DFT results

formula & space group & case & functional & remark & result & experimental value \\
\hline
Al$_{5}$Ni & I4/mcm, tetragonal & - & PBEsol & - & calculated bandgap 0.00 eV & - \\
Zn$_{2}$NaKP$_{2}$ & P$\bar{3}$m1, trigonal & - & SOGGA & - & effective mass of electrons 0.14 m0 & - \\
Cd$_{4}$S$_{2}$SeTe & I$\bar{4}$2m, tetragonal & - & LDA & - & atomic volume 27.3 A^3/atom & - \\
ThHfCl$_{8}$ & I$\bar{4}$m2, tetragonal & - & PBEsol & - & effective mass of electrons 1.94 m0 & - \\
PbTl$_{2}$HgCl$_{4}$ & C2/m, monoclinic & - & r2SCAN & - & atomic volume 31.1 A^3/atom & - \\
In$_{2}$B$_{3}$N$_{5}$ & I$\bar{4}$m2, tetragonal & at p = 2 GPa & r2SCAN50+SOC & - & calculated min. direct gap 4.832 eV & - \\
Ag2CuSn & Imm2 & - & PBEsol & - & E$_{form}$ 0.04 eV/atom & - \\
ZrNa$_{2}$O$_{3}$ & Cmmm, orthorhombic & - & HSE06 & - & density 3.972 g/cm3; average distance from each atom to its closest neighbor 2.161 angstrom; a 4.361 angstrom; b lattice parameter 10.91 angstrom; unit-cell parameter c 3.255 angstrom; mean Na-site bond distance (CN = 5) 2.313 angstrom & ZrNa2O3 (hexagonal): density = 4 g/cm³ \\
LaMg$_{4}$ & I4/m, tetragonal & - & MS1 & - & electronic density of states near the Fermi level (within about 0.2 eV) 0.447 states/eV per atom & - \\
BiLi$_{2}$NaI$_{6}$ & R3, rhombohedral & biaxially strained by -1.5% in the (0001) plane & PBEsol & - & static k value 11.9 & - \\
delta-SnAu & P6$_{3}$/mmc, hexagonal & biaxially strained by -1.2% in the (0001) plane & HSE06 & - & electronic density of states near the Fermi level (within about 0.2 eV) 0.325 states/eV per atom; ⟨v$_{F}$⟩ 11.36 10⁵ m/s; strain energy 3.255 meV per atom; average of the two in-plane principal stresses (tension taken as positive) -1.976 GPa & - \\
gamma′-AlNi$_{3}$ & Pm$\bar{3}$m, cubic & - & AM05 & - & atomic volume 10.9 A^3/atom & - \\
Hf2N2Te & Immm & - & MACE-MPA-0 (machine-learned potential) & - & bulk modulus B$_{0}$ 89 GPa & - \\
3R-MoS$_{2}$ & - & [1$\bar{1}$00]–[0001] shear strain: +2.4% & HSE06+D3 & - & calculated bandgap 1.57 eV & - \\
CdZnTe2 & P-4m2 & - & PBEsol & - & E$_{form}$ -0.38 eV/atom & - \\
AlSiS & R$\bar{3}$m, rhombohedral & - & rVV10 & without LO-TO splitting & top zone-centre optical mode 505 1/cm & - \\
RhIr$_{2}$Fe & I$\bar{4}$m2, tetragonal & at p = 6 GPa & HSE06 & - & total magnetic moment per atom 0.99 Bohr magnetons per atom & - \\
Pt$_{3}$RuSr$_{8}$ & Pm$\bar{3}$m, cubic & - & MACE-MPA-0 (machine-learned potential) & - & bulk modulus B$_{0}$ 31 GPa & - \\
BeNaAs & P6$_{3}$/mmc, hexagonal & - & r2SCAN & - & average high-frequency dielectric constant 7.074; n$_{∞}$ (orientational average) 2.660 & - \\
BaZnS2O8 & R-3 & - & r2SCAN & without LO-TO splitting & top zone-centre optical mode 1158 1/cm & - \\
W$_{2}$TiN$_{3}$ & R32, rhombohedral & - & PBEsol & - & ρ$_{ph}$(300 K) in the ab plane 19.95 micro-ohm cm; c-axis electron-phonon resistivity at room temperature 25.55 micro-ohm cm; electron-phonon coupling parameter 0.427; electronic MFP λ$_{e}$ (T = 300 K) 6.360 nm & - \\
Pd$_{3}$Ta & P6$_{3}$/mmc, hexagonal & - & PBEsol & - & E$_{form}$ -0.49 eV/atom & Pd3Ta (I4/mmm): formation enthalpy = -144.4 kJ/mol, or -0.3742 eV/atom (direct synthesis calorimetry at 1473 K) \\
beta-NbH & - & - & r2SCAN & - & electronic density of states near the Fermi level (within about 0.2 eV) 0.261 states/eV per atom; ⟨v$_{F}$⟩ 6.462 10⁵ m/s; Hill shear modulus 70.06 GPa; Young's modulus (Voigt–Reuss–Hill average) 187.0 GPa; Poisson's ratio (Hill) 0.335; longitudinal sound velocity v$_{l}$ (polycrystalline) 6.121 km s⁻¹ & - \\
SrCsH$_{2}$F & P4/mmm, tetragonal & biaxially strained by +3% in the (001) plane & HSE06+BSE & - & binding energy of the first direct exciton 0.786 eV; excitation energy of the lowest-lying bright excitonic state 3.057 eV; real part of the complex refractive index at 589 nm with excitonic effects 1.930 & - \\